MgGeN$_2$ (space group P-6m2) by PET-OMat-S (machine-learned potential) → formation enthalpy -0.18 eV atom⁻¹
Sn2TiBiO6 (space group Fm-3m) by DFT (PBEsol) → electronic density of states near the Fermi level (within about 0.2 eV) 0.203 states/eV per atom
TiGeSi$_2$O$_8$ (space group P3m1) by DFT (r2SCAN) (remark: doubtful) → m$_h$* (harmonic average over directions) 1.899 m_0
RbCdBr$_3$ (space group P6$_3$mc) by HSE06@PBE → computed E$_g$ (direct) 3.850 eV
Rb6OBr4 (space group R-3c) by DFT (PBE) → theoretical density 3.261 g cm⁻³, average nearest-neighbour interatomic distance 3.045 Å, unit-cell parameter a 13.36 Å, c 16.76 Å, average first-shell bond length around the Rb site 2.757 Å; vs experiment: a = 13.078, c = 16.466 Å (diffraction)
CoAs$_2$ (space group P2$_1$/c) by DFT (PBEsol) → unit-cell parameter a 5.860 Å, unit cell dimension b 5.814 Å, c 5.920 Å, theoretical density 7.657 g cm⁻³, average nearest-neighbour interatomic distance 2.314 Å, interaxial angle β in the conventional cell 116.1 deg; vs experiment: a = 5.911, b = 5.868, c = 5.959 Å (powder, on the paper's own axes), density 7.479 g/cm³ (monoclinic, 300 K)
Ni by DFT (LDA) → Debye temperature from elastic wave velocities 524.5 K; vs experiment: Debye temperature 375 K (fcc)
Ga$_2$SeS, 2D sheet by WC (remark: doubtful) → E$_{vac}$ − E$_{VBM}$ 6.19 eV
CsCl-type RhIn (space group Pm-3m) by DFT (PBE) → electronic density of states near the Fermi level (within about 0.2 eV) 0.582 states/eV per atom, avg. Fermi velocity v$_F$ 3.746 10⁵ m/s
Li$_5$PS$_4$Cl$_2$ (space group Amm2) by GW (G₀W₀@PBE) → computed E$_g$ 4.70 eV
ZrTi3O8 (space group P1), +1% biaxial strain in the (001) plane by SevenNet-l3i5 (machine-learned potential) → mean atomic volume 12.7 Å3/atom
Ti$_2$IrPdSi$_4$ (space group Pm) by DFT (PBE) → electronic density of states near the Fermi level (within about 0.2 eV) 0.443 states/eV per atom